According to DFT-LDA, an atomically thin sheet of MoSeTe has an orientationally averaged effective hole mass (harmonic average) of 0.819 mₑ.
At the rSCAN level, orthorhombic AlNbO4 in Cmmm, orthorhombic (+2% biaxial strain parallel to (001), zero out-of-plane strain) shows a CBM effective mass of 0.88 mₑ.
According to vdW-DF-C09, hexagonal NTi in P63/mmc, hexagonal (remark: doubtful) has a mean carrier speed at the Fermi energy of 3.694 10⁵ m/s.
According to PET-MAD-S 1.6 (machine-learned potential), wurtzite AlAs (remark: without LO-TO splitting) has a highest optical phonon frequency at Γ of 367 cm^-1. Measurements on AlAs (zinc blende, F-43m) find a highest zone-centre phonon of 363 cm⁻¹ (Raman).
At the DFT (PBEsol) level, CoAuCu in P3m1 (at 2.5 GPa) shows a near-Fermi-level density of states (DOS, window half-width ≈ 0.2 eV) of 0.932 states/eV per atom and a largest local magnetic moment (spin contribution) of 1.691 μ_B.
According to SevenNet-l3i5 (machine-learned potential), orthorhombic Hf2O6Zr in Immm, orthorhombic has a volume of 11.1 Å³ per atom.
At the PET-OMat-S (machine-learned potential) level, PtPdNi2Si4 in Pm shows a volume of 13.7 Å³ per atom.
According to GFN1-xTB (tight binding), BN in Fmm2 (at 2 GPa) has a lowest zone-center optical phonon frequency (negative if imaginary) of 625.5 cm^-1.
At the DFT (PBE) level, monoclinic Pd3PtSi8Ti4 in Pm, monoclinic shows a heat of formation of -0.53 eV per atom.
According to DFT (PBE), monoclinic CoCu in C2/m, monoclinic (+1.6% uniaxial deformation along [100]) has a lattice parameter along the a axis of 9.232 angstrom, a b of 2.501 angstrom, a c-axis lattice parameter of 4.444 angstrom, a theoretical density of 8.834 g/cm³, a mean NN distance of 2.466 angstrom and a shortest Cu–X distance (X in the first shell) of 2.483 angstrom.
At the HSE06@PBE level, m-HfO2 (biaxial ε_∥ = -0.75%, (001) plane) shows a calculated energy gap of 5.93 eV. Experimentally, unstrained HfO2 (monoclinic, P21/c) has a band gap of 5.7 eV.
According to DFT (PBEsol), an atomically thin sheet of PtTe2 (+1% equibiaxial in-plane strain) has a lowest zone-center optical phonon frequency (negative if imaginary) of 130.7 cm^-1.
According to PET-OMat-S (machine-learned potential), rhombohedral Al2Co5Pt in R-3m, rhombohedral has a K_0 of 186 GPa.
According to DFT (PBE), cubic ordered Ge2.5Si0.5N4 in F-43m, cubic has a lattice parameter along the a axis of 8.225 angstrom, a theoretical density of 6.008 g/cm³, a mean NN distance of 1.899 angstrom, a shortest Si–X distance (X in the first shell) of 1.828 angstrom and a largest Si–ligand distance in the first coordination shell of 1.828 angstrom.
At the ADP (force field) level, fcc Ni (shear strain of +1.5% between the [110] and [001] directions) shows a strain energy per atom of 0.992 meV per atom and a shear component of the stress tensor of 1.944 GPa.
According to DFT (PBE), monoclinic NbVW2 in P2/m, monoclinic (-1.2% uniaxial deformation along [010]) has a lattice parameter along the a axis of 2.769 angstrom, a b of 4.413 angstrom, a c-axis lattice parameter of 5.260 angstrom, a theoretical density of 13.40 g/cm³, a mean NN distance of 2.708 angstrom and a shortest W–X distance (X in the first shell) of 2.699 angstrom.